First-principles data

formula, symmetry, system, theory, volume [Å³ per atom], experimental value
RhCu₄Al₅, C2/m, -, HISS, 14.0, -
ordered Hg₀.₂₅Zn₀.₇₅Se₀.₇₅Te₀.₂₅, R3m, -, r²SCAN, 25.8, -
Al5WCo4, P4/mmm, -, PET-OMat-S (machine-learned potential), 12.4, -
Ru2AgCu3, Amm2, -, HSE06, 13.5, -
Pb₂CdS₃, Amm2, -, GGA-PBEsol, 23.7, -
LaAuZn₂Si, Imm2, under uniaxial strain of +2.4% in the [100] direction, GGA-PBEsol, 19.1, -
Rh₂CoNiAl₄, R-3m, -, PET-OMat-S (machine-learned potential), 12.8, -
θ-TaN, -, biaxially strained by -1.2% in the (10-10) plane, GGA-PBEsol, 10.4, unstrained TaN (P-6m2): volume 10.78 Å³/atom (diffraction)
LaNiO₃, P4/mbm, -, MACE-MPA-0 (machine-learned potential), 11.8, LaNiO3 (R-3c): volume 11.25 Å³/atom (diffraction)
C₂H₆Zn, P2₁/c, at 3 gigapascals, r2SCAN+rVV10, 7.7, "C2H6Zn (P21/c) at ambient pressure: volume 10.61 Å³/atom (150 K, diffraction)"
Co3PtCu, R3m, at 5 GPa, EAM (force field), 11.7, -
ordered Tl₂S₀.₅Se₀.₅, C2/m, biaxially strained by -1.6% in the (010) plane, rVV10, 31.7, -